{"formula": "Ba3S8Sn2Sr", "sg": "C2", "xc": "DFT-HSE06", "calculated minimum direct band gap [eV]": 3.599}
{"formula": "Mg2Zn3Se4Te", "sg": "R3m", "xc": "MVS", "calculated minimum direct band gap [eV]": 1.877}
{"formula": "Br2HfI4Li2", "sg": "C2/m", "xc": "LAK", "calculated minimum direct band gap [eV]": 2.692}
{"formula": "AuI", "sg": "Cmme", "xc": "DD-RSH-CAM", "calculated minimum direct band gap [eV]": 3.382}
{"formula": "BiO4Sc", "sg": "C2/c", "xc": "GW (G0W0@PBEsol)", "calculated minimum direct band gap [eV]": 2.271}
{"formula": "MgTe4Zn3", "sg": "Pm", "xc": "DSH", "calculated minimum direct band gap [eV]": 2.683, "experimental value": "MgTe4Zn3 (alloy, F-43m): band gap = 2.4 eV (UV-vis-NIR transmittance)"}
{"formula": "AgSe2Y", "sg": "C2", "case": "with the lattice vectors of YAgS2", "xc": "r2SCANh", "calculated minimum direct band gap [eV]": 2.794}
{"formula": "CHgN2", "sg": "P21/c", "case": "(010) biaxial strain, ε = -3%", "xc": "DFT-HSE06", "calculated minimum direct band gap [eV]": 3.160}